Calculated properties

Crystal & Space group & Theory & Remark & Computed bandgap energy [eV] & experimental value \\
\hline
NaBaRhH6 & F-43m & r2SCAN & - & 3.37 & - \\
Cs4HCl2F & P2/m & HSE06 & - & 4.45 & - \\
Rb3DyCl6 & P21/c & HSE06 & 4f levels left out & 6.75 & - \\
zirconium chromium gallium carbide (Zr2Cr4Ga3C3) & C2/c & r2SCAN & - & 0.00 & - \\
FeNbO4 & Pna21 & r2SCAN+U & - & 2.59 & FeNbO4 (alloy, Pbcn): band gap = 2.08 eV (photoelectrochemical spectral response) \\
Co3Al intermetallic & Pm-3m & r2SCAN & - & 0.00 & - \\
calcium plutonium oxide (Ca2PuO4) & Pbam & r2SCAN & - & 1.42 & - \\
RbAcGeO4 & P2_1/m & HSE06 & - & 5.18 & - \\